First-principles data

When Sn2GaY5 in I4/mcm is calculated with DFT-r2SCAN, the width of the hyperbolic range of photon energy is 0.00 eV, the chroma C* is 6, the lightness L* is 74.5, the redness a* is 0.00, the yellowness b* is 6 and the least plasma energy over polarisations is 1.37 eV.

When AlPSe2S2 in P222 is calculated with r²SCAN+rVV10, the net magnetic moment is 0.00 μB per atom.

We ran DFT-r2SCAN on the (110) surface of Co7Al3 in P4/mmm and found that its surface energy is 2.28 J/m².

When La2N2S in C2/c is calculated with strained cells' levels (r²SCAN, without spin-orbit coupling), the holes' deformation potential is 2.4 eV.

When GdIr2Ga2 in P4/nmm is calculated with DFT-r2SCAN, the volume is 18.1 Å³ per atom.

We ran DFT-r2SCAN on Sr3Sb4O12 in Im-3m and found that its bulk modulus is 156 GPa.

When RaMg2As2O8 in R-3 is calculated with Boltzmann equation in r²SCAN, the share of the lattice thermal conductivity that is tunnelling between modes at 300 K by the Boltzmann equation in r2SCAN is 8.59 %, the ratio of the best direction's lattice thermal conductivity to the worst's at 300 K by the Boltzmann equation in r2SCAN is 2.46, the lattice thermal conductivity in its worst direction at 300 K by the Boltzmann equation in r2SCAN is 1.80 W/(m K), the mean width of the phonons, as a share of their frequency, at 300 K by the Boltzmann equation in r2SCAN is 1.90 % and the mean lattice thermal conductivity in r2SCAN at 300 K is 3.56 W/(m K).

When ZnCu2GeTeS3 in P1 is calculated with DFT-HSE06, the formation energy is -0.48 eV per atom.

When BiLa4Se3 in Pmmm is calculated with DFT-r2SCAN, the net magnetic moment is 0.00 μB per atom.

When HgAgY2 in Fm-3m is calculated with DFT-r2SCAN, the shear modulus is 29 GPa and the Young's modulus is 77 GPa.

Experiment gives RuP2 (Pnnm) a band gap of 1.0 eV (powder, 300 K, handbook value). We ran DFT-r2SCAN on marcasite-type RuP2 and found that its calculated band gap is 0.62 eV.

When Si2Se in Cmcm is calculated with Boltzmann equation in r²SCAN+rVV10 (remark: without scattering by electrons), the ratio of the best direction's lattice thermal conductivity to the worst's at 300 K by the Boltzmann equation in r2SCAN is 15.51, the lattice thermal conductivity in r2SCAN with dispersion forces at 300 K in the worst direction is 2.06 W/(m K) and the mean lattice thermal conductivity at 300 K by the Boltzmann equation in r2SCAN is 20.30 W/(m K).

When Mn6Si2B in P-62m (spin polarization neglected) is calculated with DFT-r2SCAN, the density is 7.23 g/cm³, the cohesive energy is 3.81 eV/atom and the states at Fermi level is 1.682 per eV per atom.

When CdTl2GeTe4 in I-42m is calculated with DFT-HSE06, the calculated least direct gap is 0.98 eV.

When Al2GaAs3 in Cc is calculated with G0W0 with spin-orbit coupling, the calculated band gap is 2.30 eV.

When MoPt2-type Pt2W is calculated with phonons alone in r²SCAN, at 300 K, the mean free path of electrons at 300 K in r2SCAN is 6.5 nm.

Experiment gives Mo4Y2O15 (P21/c) a volume of 15.79 Å³/atom (293 K, diffraction). When Mo4Y2O15 in P21/c is calculated with DFT-r2SCAN, the volume is 15.9 Å³ per atom.

We ran DFT-r2SCAN on MnPt2Si in Pmmm and found that its ratio of the second-greatest to the greatest of the three principal plasma energies is 0.66, its share of sunlight that a flat surface absorbs is 41 %, its transmittance of daylight through a film 10 nm thick is 27 %, its plasmonic quality −ε1/ε2 at 633 nm is 0.28, its reflectance at 633 nm is 57 % and its contrast of the reflectance between polarisations at 633 nm is 15 points.

We ran isotropic Eliashberg theory in r²SCAN on Cu2ScP2 in P-3m1 and found that its superconducting temperature by isotropic Eliashberg theory in r2SCAN, with any correction for spin-orbit coupling is 0.0 K.

We ran DFT-r2SCAN on ordered Cd0.25Zn0.75S in P-43m and found that its electronic permittivity by r2SCAN is 5.46.

We ran DFT-r2SCAN on the (211) surface of PaPb3 in Pm-3m and found that its surface energy is 0.71 J/m².

We ran Boltzmann equation in r²SCAN, with Ga's mass set to 27 on spinel ZnGa2O4 in Fd-3m (temperature: 300, grain: 20, mass of: Ga, mass: 27.0) and found that its share of the lattice thermal conductivity that is tunnelling between modes at 300 K by the Boltzmann equation in r2SCAN, with one element's mass changed is 4.00 %, its share of the heat-carrying phonons' scattering that is by four-phonon collisions at 300 K by the Boltzmann equation in r2SCAN, with one element's mass changed is 3.0 %, its free path beyond which half of the heat is carried at 300 K by the Boltzmann equation in r2SCAN, with one element's mass changed is 102.8 nm, its lattice thermal conductivity along a at 300 K by the Boltzmann equation in r2SCAN, with one element's mass changed is 23.99 W/(m K), its lattice thermal conductivity along b at 300 K by the Boltzmann equation in r2SCAN, with one element's mass changed is 23.99 W/(m K) and its lattice thermal conductivity along c at 300 K by the Boltzmann equation in r2SCAN, with one element's mass changed is 23.99 W/(m K).

We ran DFT-r2SCAN on NaInSe2 in I-42d and found that its formation energy is -1.00 eV per atom.

We ran DFT-r2SCAN on the (001) facet of In2AuY in I4/mmm and found that its surface energy is 0.88 J/m².